Computed values

r2SCAN meta-GGA run on GdNi5 (space group F-43m) finished: heat of formation = -0.14 eV/atom; vs experiment: GdNi5 (P6/mmm): formation enthalpy = -165 kJ/mol (powder, direct synthesis calorimetry)
r2SCAN meta-GGA run on CoMn2H5 (space group I4mm) finished: maximum altermagnetic spin splitting = 0.41 eV, mean altermagnetic spin-splitting energy ⟨ΔE⟩ = 0.132 eV, stabilization energy of the best altermagnetic state over the best non-altermagnetic state = 36.2 meV per magnetic atom
r2SCAN meta-GGA run on Pd3K2S4 (space group Fddd) finished: net magnetic moment μ = 0.00 μB per atom
r2SCAN+rVV10 run on Hg5SCl4 (space group P-1) finished: heat of formation = -0.62 eV/atom
DFT (PBE) run on elpasolite LuKCs2F6 finished: theoretical E_g^dir = 5.73 eV
HSE06 hybrid DFT run on Cs2AgAsBr6 (space group Fm-3m) finished: theoretical E_g^dir = 2.64 eV
r2SCAN meta-GGA run on RbTeF5 (space group Cmcm) finished: density = 3.74 g cm⁻³, signed distance to the hull of all other phases (positive above) = -71 meV atom⁻¹, atomization energy per atom = 3.63 eV/atom
r2SCAN meta-GGA run on V2TaKO8 (space group R-3), NSP calculation finished: bulk modulus = 18 GPa